DFT results

| crystal | symmetry | system | functional | remark | result | experiment |
|---|---|---|---|---|---|---|
| Hf3NbN4 | R-3m | -2% biaxial strain in the (0001) plane | DFT-PBE | - | mean biaxial stress (tension positive) -9.446 GPa | - |
| Hg2ZnTe3 | C2 | +1% uniaxial strain along [100] | DFT-PBEsol | - | conduction-band effective mass 0.23 m_0 | - |
| Br2 Cr1 O2 Ti1 | Pmm2 | - | vdW-DF-cx+U | - | electronic density of states near the Fermi level (within about 0.2 eV) 0.640 states/eV per atom; spin polarization P close to the Fermi level 100 %; maximum local spin moment 3.190 μB | - |
| Al4 Ni3 | C2/m | -2.4% biaxial strain in the (100) plane | EAM (force field) | - | cell volume per atom 13.6 Å³/atom | - |
| Cs1 F6 K1 Ni1 | F-43m | - | PET-OMAD-S+D3(BJ) (machine-learned potential) | - | G_VRH 8.07 GPa; aggregate Young's modulus Y (VRH) 21.50 GPa; elastic stiffness coefficient c11 31.64 GPa; elastic stiffness coefficient c12 16.06 GPa; elastic stiffness coefficient c44 8.27 GPa | - |
| C1 Ta1 V1 | P3m1 | - | PET-OMat-S (machine-learned potential) | without LO-TO splitting | top zone-centre optical mode 628 cm^-1 | - |
| Cu2 Ni2 O3 | Fddd | - | DFT-r2SCAN | - | magnetic moment 0.00 μ_B/atom | - |
| BaSrHf2O6 | P4/mmm | - | DFT (LDA) | - | formation energy per atom -3.80 eV per atom | - |
| B2 NiGa | Pm-3m | -3% biaxial strain in the (110) plane | DFT (LDA) | - | cell volume per atom 11.2 Å³/atom | unstrained NiGa (Pm-3m): volume = 12.09 Å³/atom (diffraction) |
| Al1 Co3 | Pmmn | - | DFT (LDA) | - | cell volume per atom 10.6 Å³/atom | - |
| Bi2 Mn1 S2 Te2 | - | 2D form | DFT-PBE | - | a 4.139 Å; nearest-neighbor distance averaged over all atoms 2.831 Å; separation of the outermost nuclei along the surface normal 10.24 Å | - |
| Cd1 Mg1 S1 Se1 | P3m1 | +1.2% biaxial strain in the (10-10) plane | DFT-PBE | - | elastic strain energy 1.541 meV per atom; mean biaxial stress (tension positive) 0.865 GPa | - |
| Al2 Cl1 P1 | R-3m | - | DFT-PBEsol | - | calculated band-gap energy 0.00 eV | - |
| Br1 Cl1 Cs2 | R-3m | - | PET-OMat-S+D3(BJ) (machine-learned potential) | without LO-TO splitting | top zone-centre optical mode 113 cm^-1 | - |
| O8 Si1 Sn1 Zr2 | I-4m2 | +2% biaxial strain in the (001) plane | rigid-ion Morse (force field) | - | cell volume per atom 12.5 Å³/atom | - |
| BaAg2Ga | R-3m | +1% biaxial strain in the (0001) plane | PET-MAD-S 1.6 (machine-learned potential) | - | cell volume per atom 26.6 Å³/atom | - |
| Tl6SiGeF14 | Cmmm | - | DFT-r2SCAN | - | conduction-band effective mass 0.49 m_0 | - |
| Al1 Cu1 Te2 | I-42d | - | PET-OMAD-S+D3(BJ) (machine-learned potential) | - | formation energy per atom -0.18 eV per atom | - |
| Bi1 Sb1 Se4 Sn1 | - | 2D form | LAK | doubtful | electron affinity (EA) 4.81 eV | - |
| Mg1 Pb1 S1 Se1 | Pmm2 | - | MACE-MPA-0 (machine-learned potential) | - | cell volume per atom 27.1 Å³/atom | - |
| B2 NiSi | Pm-3m | - | DFT-PBE | - | cell volume per atom 11.5 Å³/atom | NiSi (Pnma): volume = 12.10 Å³/atom (diffraction) |
| Hf1 O4 Zr1 | P-4m2 | at 12 GPa | CHGNet 0.3.0 (machine-learned potential) | - | lowest ω_opt(Γ) (< 0 if imaginary) 125.7 cm^-1 | - |
| CaCu2O2 | I41/amd | - | DFT-PBE | - | total (electronic + ionic) dielectric constant 45.6 | - |
| Fe2 Mn1 | Fmmm | -1.5% biaxial strain in the (001) plane | MEAM (force field) | - | cell volume per atom 11.7 Å³/atom | - |